hybrid DFT (HSE06) run on C2 Si1 Zr1 (space group #156), at 2.5 GPa finished: calculated bandgap energy = 1.44 eV
hybrid DFT (HSE06) run on rock salt GaTe, -3% strain applied along the [111] axis (remark: without LO-TO splitting) finished: highest phonon wavenumber at q = 0 (without LO–TO splitting) = 84 1/cm [observed: unstrained GaTe (monoclinic, C2/m): highest zone-centre phonon 283.8 cm⁻¹ (angle-resolved polarized Raman)]
AM05 run on ScTiCu4SiAl (space group P4/mmm) finished: V/N = 13.4 Å³ per atom
HISS run on dreyerite (BiVO₄), biaxial ε∥ = +0.75%, (001) plane finished: lowest optical phonon frequency at Γ (imaginary shown as negative) = 17.44 1/cm
DFT-PBEsol run on HfSnO4 (space group I41/amd) finished: formation energy from the elements = -2.46 eV per atom
DFT (r2SCAN) run on Pb3Ge5 (space group Pmm2) finished: lowest optical phonon frequency at Γ (imaginary shown as negative) = 18.62 1/cm
rigid-ion Morse (force field) run on Ba3Ti2O7 (space group Fmm2), -1.5% uniaxial strain along [010] (remark: doubtful) finished: V/N = 14.2 Å³ per atom
DFT (r2SCAN) run on Ga2 S1 Se2 (space group #44), biaxial ε∥ = +2%, (001) plane finished: V/N = 24.8 Å³ per atom
DFT-PBEsol run on Ba2ZrGeO6 (space group P4/mmm) finished: bulk modulus = 163 GPa
DFT (r2SCAN) run on Ga1 Li1 S4 Zn2 (space group #121), at 10 GPa finished: volumetric change = -11.48 %
DFT (r2SCAN) run on Co6 Fe1 La3 Ru2 (space group #12) finished: theoretical density = 7.551 g cm⁻³, mean nearest-neighbor separation = 2.525 Å, lattice parameter along the a axis = 7.201 Å, cell length b = 12.46 Å, cell parameter along the c axis = 5.580 Å, β angle of the conventional unit cell = 115.4 deg
HSEsol run on C1 O1 Zr4 (space group #10) (remark: without LO-TO splitting) finished: highest phonon wavenumber at q = 0 (without LO–TO splitting) = 613 1/cm